Computed values

mBJ gives CSiO4 (F-43m) (remark: doubtful) a hole conductivity effective mass (directional harmonic mean) of 1.832 mₑ.
GGA-PBEsol gives NaSi5 (P-42_1m) a ΔH_f of 0.11 eV/atom.
PET-OMat-S (machine-learned potential) predicts that β-trisilicon tetranitride (relaxed from P63/m) has a relative energy vs. the I-43d polymorph of -95.34 meV per atom.
LAK gives CdSiMoO6 (P312) a m_e* of 1.25 mₑ.
GGA-PBEsol predicts that ordered Sc0.5Ga0.5N (Pna2_1) has a relative energy vs. the R-3m polymorph of -44.32 meV per atom.
LDA predicts that magnesium monosulfide (MgS) (P6_3mc) (remark: without LO-TO splitting) has a top zone-centre optical mode of 402 1/cm. When MgS (Fm-3m) is measured, the highest zone-centre phonon is 240 cm⁻¹ (infrared spectroscopy).
Stillinger-Weber (force field) gives 8H-zinc monosulfide (+3% uniaxial strain parallel to [0001]) a cell volume per atom of 20.0 Å³ per atom. When unstrained ZnS (8-layer polytype, P63mc) is measured, the volume is 19.71 Å³/atom (diffraction).
PET-MAD-S 1.6+D3(BJ) (machine-learned potential) predicts that ordered Cd0.8Hg0.2S (Imm2) (+1% biaxial strain parallel to (001)) has a lowest zone-center optical phonon frequency (negative if imaginary) of 23.55 1/cm.
GGA-PBEsol gives a 2D form of ferrous chromate (FeCrO4) (in-plane uniaxial ε = +3%, ⊥ shortest lattice translation) a total magnetic moment per atom of 0.67 μB/atom.
PET-MAD-S 1.6 (machine-learned potential) predicts that zinc-blende Si0.5Ge0.5 (remark: without LO-TO splitting) has a top zone-centre optical mode of 411 1/cm. Experimentally, Si0.5Ge0.5 (diamond-type random alloy, Fd-3m) has a highest zone-centre phonon of 490 cm⁻¹ (film, 300 K, Raman scattering).
GGA-PBEsol predicts that CuW (P4/mmm) has a near-Fermi-level density of states (DOS, window half-width ≈ 0.2 eV) of 0.787 states/eV per atom and a mean magnitude of the group velocity on the Fermi surface of 5.015 10⁵ m/s.
PET-OMat-S (machine-learned potential) predicts that Bi2Sn6AuNi (P2) has a bulk modulus B of 48 GPa.